First-principles data

At the AM05 level, monoclinic Y4AlGaSi4 (C2/m, no. 12) shows an average volume per atom of 19.8 Å³ per atom. According to DFT (r2SCAN), rhombohedral CsLaTe2 (R3m, no. 160) (+2.4% axial strain along [11-20] at fixed cross-section) has a strain energy of 3.298 meV per atom and a uniaxial stress σ (positive in tension) of 0.983 GPa. According to MACE-MPA-0 (machine-learned potential), trigonal InGa4AlSb6 (P3m1, no. 156) (-4.5% axial strain along [11-20] at fixed cross-section) has a strain energy of 17.65 meV per atom and a uniaxial stress σ (positive in tension) of -4.196 GPa. According to rMS-RPBEl, orthorhombic Sc2InAlN4 (Cmmm, no. 65) has an average volume per atom of 11.2 Å³ per atom. As measured, unstrained Mg3BN3 (P63/mmc) has a volume of 12.46 Å³/atom (diffraction). According to DFT-PBEsol, hexagonal Mg3BN3 ((11-20) in-plane biaxial strain of +0.5%) has an average volume per atom of 12.5 Å³ per atom. At the LDA+SOC level, InBPSb (R3m) (remark: doubtful: the gap is so narrow that the bands may be inverted) shows a direction-averaged hole mass m_h (harmonic mean) of 0.115 m0. According to DFT (r2SCAN), tetragonal CdPdAu6 (I4/mmm, no. 139) has a ρ of 16.70 g/cc, an average nearest-neighbor distance ⟨d_NN⟩ of 2.887 Å, an a of 4.083 Å, a cell length c of 16.71 Å and a Cd-site bond length averaged over the 12 nearest neighbours of 2.896 Å. According to DFT-PBEsol, rhombohedral MgCd4SSe4 (R3m, no. 160) (lattice fixed to that of MgZn4SSe4) has a softest optical mode frequency at q = 0 (negative if unstable) of -33.27 1/cm. According to r²SCAN+rVV10, r-BN ((0001) in-plane biaxial strain of -1.5%) has a strain energy of 14.93 meV per atom and an average in-plane normal stress (+ tensile, − compressive) of -18.43 GPa. At the r²SCAN+D3(BJ) level, HfSn2S6 (P-31m) shows a ρ of 4.850 g/cc, an average nearest-neighbor distance ⟨d_NN⟩ of 2.566 Å, an a of 6.343 Å, a cell length c of 5.977 Å and a Sn-site bond length averaged over the 6 nearest neighbours of 2.565 Å. According to rigid-ion Morse (force field), orthorhombic MgSc2O4 (Cmcm, no. 63) has an average volume per atom of 11.0 Å³ per atom. Experiment gives unstrained MoS2 (R3m) a volume of 17.68 Å³/atom (diffraction). At the r²SCAN+D3(BJ) level, 3R-MoS2 ((0001) in-plane biaxial strain of -2.4%) shows an average volume per atom of 17.2 Å³ per atom. According to DFT-PBEsol, rhombohedral Pb4SnSe2Te3 (R3m, no. 160) ((0001) in-plane biaxial strain of -3%) has a softest optical mode frequency at q = 0 (negative if unstable) of 34.16 1/cm. According to PET-OMat-S (machine-learned potential), hexagonal SrHgSi (P63/mmc, no. 194) has a formation energy of -0.36 eV/atom. According to DFT (r2SCAN), tetragonal Si2C3 (I-4m2, no. 119) has an a of 2.973 Å, a cell length c of 21.32 Å, a ρ of 3.251 g/cc and an average nearest-neighbor distance ⟨d_NN⟩ of 1.817 Å. In the lab, PtAl (P213) shows a formation enthalpy of -47.95 kcal/mol, or -1.04 eV/atom (298 K). According to DFT (LDA), PtAl (Pnma) (remark: doubtful: it includes the strain energy of another functional's geometry) has a formation energy of -0.95 eV/atom.